First-principles data

Sr₆HfO₈ (space group Fm3̄m, #225) by hybrid DFT (HSE06) => computed electronic band gap 5.1 eV
V₂Nb₄C₃ (space group P3̄m1, #164) by BLYP => computed electronic band gap 0.0 eV
CaZn7S5Se3 (space group P3m1) by DSH => computed electronic band gap 3.0 eV
Zr₃S₅Te (space group P3m1, #156), -1.5% uniaxial deformation along [112̄0] by MN12-SX => computed electronic band gap 0.0 eV
ordered Ti₀.₅Zr₀.₅O₂ (space group Pmc2₁, #26), lattice fixed to that of TiGeO₄ by WC => computed electronic band gap 3.1 eV [experiment: unstrained Ti0.5Zr0.5O2 (alloy, Pbcn): band gap = 3.65 eV (diffuse reflectance at room temperature)]
monoclinic AlNbO₄, +1% equibiaxial strain in (001) by AM05 => computed electronic band gap 3.6 eV
CuAlSn₂O₆ (space group R3, #146) by DFT (r2SCAN) => computed electronic band gap 0.0 eV
SnGe2C (space group Pmm2) by hybrid DFT (HSE06) => computed electronic band gap 0.0 eV
C54-TiSi₂, +1.2% uniaxial deformation along [100] by AM05 => computed electronic band gap 0.0 eV [experiment: unstrained TiSi2 (Fddd): band gap = 0 eV (a metal, no gap)]
Y₂AgGa (space group P4/mmm, #123) by DFT (PBEsol) => computed electronic band gap 0.0 eV
FeNi₂Te₄ (space group C2/m, #12) by BLYP => computed electronic band gap 0.0 eV
MgGeP₂ (space group P4̄m2, #115), -1% uniaxial deformation along [100] by EV93 => computed electronic band gap 0.7 eV [experiment: unstrained MgGeP2 (sphalerite, F-43m): band gap = 2.0 eV]
Cd₄ZnS₄Se (space group R3m, #160) by DFT (PBEsol) => computed electronic band gap 1.0 eV
Li₂Zn₂AsP (space group Cm, #8) by DD-r2SCANH => computed electronic band gap 1.8 eV
SnPb₃ (space group R3m, #160) by HISS => computed electronic band gap 0.0 eV
ordered Sc₀.₅In₀.₅N (space group P4̄m2, #115), -1.5% uniaxial deformation along [001] by TASK => computed electronic band gap 2.2 eV
In2Al2NP3 (space group Pmm2), +3% uniaxial strain along [010], other dimensions held by hybrid DFT (HSE06) => computed electronic band gap 0.7 eV
InS (space group Pnnm, #58), under biaxial strain of +1% in the (100) plane, other dimensions fixed by DFT (LDA) => computed electronic band gap 1.2 eV [experiment: unstrained InS (Pnnm): band gap = 1.9 eV (single crystal, 300 K, optical measurements)]
Ni5As (space group Cmmm) by hybrid DFT (HSE06) => computed electronic band gap 0.0 eV
CdZn₇S₅Se₃ (space group P3m1, #156) by hybrid DFT (HSE06) => computed electronic band gap 1.9 eV
Sr₂BN₂Cl (space group R3̄m, #166) by M05 => computed electronic band gap 4.9 eV
BaPb₃Se₄ (space group Cmmm, #65) by MN15 => computed electronic band gap 2.5 eV
elpasolite K₂NaCuF₆ by HISS => computed electronic band gap 5.1 eV
Heusler NbNi₂Ga by HSEsol => computed electronic band gap 0.0 eV [experiment: band gap = 0 eV (a metal, no gap)]